Computed values

orthorhombic B6 Er1 Ho1 Re1 [Pbam, orthorhombic] by r2SCAN+rVV10 => shear elastic modulus 204 GPa, Young modulus 470 GPa
orthorhombic S1 Se1 Ti1 [Imma, orthorhombic] by r2SCAN => shear elastic modulus 30 GPa, Young modulus 75 GPa
monoclinic Hf1 O4 Si1 [P2₁/c, monoclinic] by r2SCAN => shear elastic modulus 75 GPa, Young modulus 199 GPa; vs experiment: Hf1 O4 Si1 (I41/amd): Young's modulus 297 GPa (powder, nanoindentation)
orthorhombic Al2 Be1 N4 Si1 [C222₁, orthorhombic] by r2SCAN => shear elastic modulus 125 GPa, Young modulus 312 GPa
cubic C1 Sc1 Ta1 [F4̄3m, cubic] by r2SCAN => shear elastic modulus 72 GPa, Young modulus 185 GPa
triclinic Hg1 Mn6 O13 [P1̄, triclinic] by r2SCAN+U => shear elastic modulus 34 GPa, Young modulus 89 GPa
monoclinic Sb2 Se3 [P2₁/c, monoclinic] by r2SCAN+D4 => shear elastic modulus 13 GPa, Young modulus 31 GPa
hexagonal ordered Hg₀.₂₅Cd₀.₇₅ [P6₃/mmc, hexagonal] by r2SCAN+rVV10 => shear elastic modulus 15 GPa, Young modulus 41 GPa